Calculated properties

Compound & Symmetry & System & Theory & Result & experimental value \\
\hline
Sr2Hg4TlIn & R-3m, No. 166 & - & PET-OMAD-S (machine-learned potential) & average volume per atom 26.1 Å^3/atom & - \\
NiCo2Se4 & Fd-3m, No. 227 & -3% (001) biaxial strain, out-of-plane dimension fixed & PBEsol & D(E) averaged from about 0.4 eV below to about 0.4 eV above EF 0.436 states/eV per atom; strain energy 28.06 meV/atom; average in-plane normal stress (+ tensile, − compressive) -9.814 GPa & - \\
GeSi3O8 & Immm, No. 71 & under 4 GPa pressure & rigid-ion Morse (force field) & lowest Γ-point phonon frequency excluding acoustic modes (imaginary reported as negative) 218.3 cm-1 & - \\
Sn3S2Se4 & C2/m, No. 12 & +1% biaxial strain parallel to (100) & optB88-vdW & average volume per atom 26.8 Å^3/atom & - \\
In3GaN4 & Pm & +2% uniaxial strain along [010] & MACE-MPA-0 (machine-learned potential) & average volume per atom 15.1 Å^3/atom & - \\
CdSn2ZnO4 & Pmm2, No. 25 & under 6 GPa pressure & PBE+D3(BJ) & D(E) averaged from about 0.2 eV below to about 0.2 eV above EF 0.119 states/eV per atom & - \\
SnSi4Ge5 & I-4m2, No. 119 & - & PET-OMat-S (machine-learned potential) & C44 53.73 GPa; Poisson's ratio νH in the Hill approximation 0.224; hardness (Vickers, empirical estimate) 6.624 GPa; polycrystalline P-wave velocity 5.405 km s⁻¹; shear sound speed (polycrystalline) 3.223 km s⁻¹; Debye temperature ΘD from the average sound velocity 371.5 K & - \\
MgH2 & P42/mnm, No. 136 & under 16 GPa pressure & PBEsol & calculated smallest valence-to-conduction band gap at the same k-point 4.831 eV & - \\
NbC & P63/mmc, No. 194 & - & PET-OMat-S (machine-learned potential) & average volume per atom 13.4 Å^3/atom & NbC (Fm-3m): volume = 11.16 Å³/atom (diffraction) \\
Mn2AuAl & Pmmm, No. 47 & +0.75% biaxial strain parallel to (001) & PBE & net magnetic moment μ 1.58 μB/atom & - \\
CuInSe2 & P-4m2, No. 115 & - & WC & average volume per atom 24.2 Å^3/atom & CuInSe2 (I-42d): volume = 24.29 Å³/atom (diffraction) \\
K6PbNiO5 & P-1, No. 2 & - & r²SCAN & largest atomic spin magnetic moment 1.510 μB & - \\
Zn2STe & R3m & - & PET-OMat-S (machine-learned potential) & lowest Γ-point phonon frequency excluding acoustic modes (imaginary reported as negative) 45.33 cm-1 & - \\
Al2SeS & P-6m2, No. 187 & +3% biaxial strain parallel to (0001) & PBE+D3(BJ) & average volume per atom 23.9 Å^3/atom & - \\
zinc-blende ZnSe & F-43m, No. 216 & - & PBE & average volume per atom 23.8 Å^3/atom & volume = 22.76 Å³/atom (diffraction) \\
LaNi3B4O12 & R32 & - & PBE+U & enthalpy of formation -2.27 eV/atom & - \\
Mn2AsCl & P4mm, No. 99 & [110]–[001] shear strain: +1.5% & rev-vdW-DF2 & average distance from each atom to its closest neighbor 2.425 Å; shortest bond length from As to its first coordination sphere 2.452 Å; longest As bond length in the first coordination shell 2.455 Å & - \\
KMnF3 & P4/mmm, No. 123 & - & PBEsol & crystal density 3.458 g cm⁻³; average distance from each atom to its closest neighbor 2.257 Å; a-axis length 4.175 Å; length of lattice vector c 4.162 Å; mean distance between the manganese site and the 6 closest atoms 2.085 Å & KMnF3 (perovskite, Pm-3m): density = 3.42 g/cm³ \\
TaNb3S8 & P2/m & - & PBE+D3(BJ) & a-axis length 5.754 Å; lattice parameter b 3.325 Å; length of lattice vector c 12.04 Å; crystal density 5.232 g cm⁻³; average distance from each atom to its closest neighbor 2.464 Å; conventional unit cell angle β 99.28 deg & - \\
bayerite (H3AlO3) & - & -1% biaxial strain parallel to (100) & PBE+D3(BJ) & strain energy 1.348 meV/atom; average in-plane normal stress (+ tensile, − compressive) -2.332 GPa & - \\
Mg3CdO4 & Cm, No. 8 & - & LDA & average volume per atom 12.0 Å^3/atom & - \\
NbMoGe2Si2 & Pm & +0.75% biaxial strain in the (001) plane & PBE & calculated VBM–CBM gap 0.00 eV & - \\
CsCuSnN2 & P-4m2, No. 115 & - & PET-OMat-S (machine-learned potential) & enthalpy of formation 0.43 eV/atom & - \\
alpha-B & R-3m, No. 166 & -1.6% biaxial strain parallel to (10-10) & PET-MAD-S 1.6 (machine-learned potential) & average volume per atom 6.9 Å^3/atom & unstrained B (R-3m): volume = 7.32 Å³/atom (diffraction) \\